Computed values

TiTa2V5C4 (space group P3m1, no. 156) by r2SCAN meta-GGA → density of states within about 0.4 eV of the Fermi level 0.527 states/eV per atom
ordered Hf0.25Ti0.75N (space group C2/m, no. 12) by LAK → density of states within about 0.4 eV of the Fermi level 0.383 states/eV per atom
Hf3NbSe8 (space group Pm-3m, no. 221), at 4.5 GPa by DFT (PBEsol) (remark: doubtful: the average over energy may be far from the value at the Fermi level itself, and can even change the other way) → density of states within about 0.4 eV of the Fermi level 0.615 states/eV per atom
dicalcium ruthenate (space group Cmce, no. 64), +1% biaxial strain in the (001) plane by r2SCAN meta-GGA → density of states within about 0.4 eV of the Fermi level 0.214 states/eV per atom, spin polarisation near the Fermi level -79.04 %, largest spin moment on one atom 1.452 μB, energy relative to the unstrained cell 1.611 meV/atom, mean in-plane stress, positive in tension 2.200 GPa; vs lab value: unstrained Ca2RuO4 (S-Pbca (insulating)): ordered moment = 1.3 μB (for Ru, neutron powder diffraction)
HfTi4Nb2N7 (space group R3m), on the lattice of HfTi4V2N7 by r2SCAN meta-GGA → density of states within about 0.4 eV of the Fermi level 0.364 states/eV per atom
ordered Si2.5Ge0.5Sb4 (space group Pm, no. 6) by DFT-LDA → density of states within about 0.4 eV of the Fermi level 0.326 states/eV per atom
PdIrSi2 (space group Pmm2, no. 25) by DFT (PBE) → density of states within about 0.4 eV of the Fermi level 0.293 states/eV per atom
copper cobalt tin selenide (space group Fmm2, no. 42), +3% uniaxial strain along [001] by DFT (PBEsol) → density of states within about 0.4 eV of the Fermi level 0.495 states/eV per atom, largest spin moment on one atom 1.801 μB, energy relative to the unstrained cell 2.422 meV/atom, uniaxial stress, positive in tension 1.190 GPa